DFT results

compound, symmetry, system, functional, remark, result, expt.
Na2CdGeSe3Te, "Cm, monoclinic", -, MACE-MPA-0 (machine-learned potential), -, bulk modulus B0 19 GPa, -
Hg2ZnSe3, "P-3m1, trigonal", -, DFT-HSE06, -, theoretical band-gap energy 0.0 eV, -
SrCaRu2O6, C2/m, -, DFT-PBEsol, without LO-TO splitting, highest Γ-point phonon frequency 656 cm^-1, -
ordered Cs1.5K1.5Bi, "P3m1, trigonal", -, DFT-r2SCAN, -, theoretical minimum direct energy gap 0.436 eV, -
NiPdSn2S6, "Cm, monoclinic", -, DFT-HSE06, -, theoretical band-gap energy 2.0 eV, -
Ti2Cu3, "I4/mmm, tetragonal", strained +0.75% in shear between [001] and [100], HISS, -, "near-Fermi-level density of states (DOS, window half-width ≈ 0.2 eV) 0.375 states/eV per atom; spin polarisation of the electronic states near the Fermi level -10.10 %; highest spin moment of any atom 0.797 μ_B", -
Y2AuPd3, "P4mm, tetragonal", -, SevenNet-0 (machine-learned potential), -, atomic volume 20 Å³/atom, -
Mg2PbHg2Te5, "R3m, rhombohedral", -, PET-MAD-S 1.6 (machine-learned potential), -, atomic volume 37 Å³/atom, -
trilithium niobate (Li3NbO4), "I-42m, tetragonal", -, DFT-r2SCAN, -, atomic volume 11 Å³/atom, "Li3NbO4 (C2/m): volume = 9.39 Å³/atom (20 K, diffraction)"
La4In5O13, "Pbam, orthorhombic", -, r2SCAN+D4, -, formation energy per atom -2.6 eV per atom, -
Sn3Pb3STe5, "Cm, monoclinic", -, DFT-r2SCAN, -, formation energy per atom -0.4 eV per atom, -
AgCu2O4, "P2/m, monoclinic", -, MACE-MPA-0 (machine-learned potential), -, "E_rel (reference: P-1 ordering, 67% unlike pairs) 25.76 meV/atom", -
PuB12, Fm-3m, "+3% uniaxial strain along [001], other dimensions held", PBEsol+SOC, -, magnetic moment 0.3 μ_B/atom, -
Ba2Bi2O5, P21/c, -, DFT-PBEsol, -, atomic volume 18 Å³/atom, -
TaPd7, "I4/mmm, tetragonal", -, GFN1-xTB (tight binding), -, atomic volume 15 Å³/atom, -
InAl2BSb4, P-4m2, -, PET-OMat-S (machine-learned potential), -, formation energy per atom 0.1 eV per atom, -
ZrCdAl2, P4/mmm, on the lattice of ZrGaAl2, DFT-r2SCAN, -, "mean nearest-neighbour distance 2.881 Å; ⟨dNN⟩ (Cd site, 12-fold coordination) 2.883 Å", -
Ca3Al3Sn2NbO14, "P321, trigonal", -, DFT-r2SCAN, -, electron effective mass m* 0.55 m_0, -
Fe5Co2Ni5, "C2/m, monoclinic", -, DFT-r2SCAN, -, "near-Fermi-level density of states (DOS, window half-width ≈ 0.4 eV) 0.648 states/eV per atom; spin polarisation of the electronic states near the Fermi level -59.42 %; highest spin moment of any atom 3.045 μ_B", -
ZrC12, "Fm-3m, cubic", -, DFT-r2SCAN, -, "near-Fermi-level density of states (DOS, window half-width ≈ 0.4 eV) 0.438 states/eV per atom", -
La2CoRu2Ni, C2/m, -, MACE-MPA-0 (machine-learned potential), -, bulk modulus B0 113 GPa, -
TiNb5Ga2C2, "Amm2, orthorhombic", -, DFT-HSE06, -, theoretical band-gap energy 0.0 eV, -
ScNiGa, "P-62m, hexagonal", +1.5% strain applied along the [1-100] axis, DFT-PBEsol, doubtful, "near-Fermi-level density of states (DOS, window half-width ≈ 0.2 eV) 0.744 states/eV per atom; E_strain 1.328 meV/atom", -
SrPtTeO6, "P312, trigonal", -, SevenNet-l3i5 (machine-learned potential), -, bulk modulus B0 94 GPa, -
ordered Ba0.5Ca0.5Mn2Sb2, "Pm, monoclinic", keeping the BaCaMn4Bi4 lattice, PBEsol+DMFT, -, maximum long-time d-shell magnetic moment in the paramagnetic phase 3.693 μ_B; largest equal-time local magnetic moment of any d shell 3.811 μ_B, -
La2NiCdO6, R-3, R-3 order with 50% unlike pairs, optB86b-vdW+U, doubtful: it includes the strain energy of another functional's geometry, "E_rel (reference: R-3 ordering, 57% unlike pairs) 66.77 meV/atom", -
SrGaP2O8, "C2/m, monoclinic", -, DFT-PBEsol, -, formation energy per atom -2.4 eV per atom, -
Y3Rh2PtIn3, "P-62m, hexagonal", -, DFT (LDA), doubtful: it includes the strain energy of another functional's geometry, formation energy per atom -0.9 eV per atom, -
ScZr2In3, "Cmmm, orthorhombic", -3.6% (010) biaxial strain, MACE-MPA-0 (machine-learned potential), -, atomic volume 22 Å³/atom, -
BiTe, Fm-3m, "+1.5% biaxial strain in the (001) plane, other dimensions held", PBEsol+SOC, -, "near-Fermi-level density of states (DOS, window half-width ≈ 0.2 eV) 0.571 states/eV per atom; mean Fermi speed 10.25 10⁵ m/s", -
CuAuBi2Te6, "Cm, monoclinic", +2.4% axial strain along [001] at fixed cross-section, HISS+SOC, doubtful: the gap is so narrow that the bands may be crossed or inverted, theoretical band-gap energy 0.1 eV, -
carbonyl sulphide (COS), "R3m, rhombohedral", -, RPA@r2SCAN, -, formation energy per atom -0.6 eV per atom, -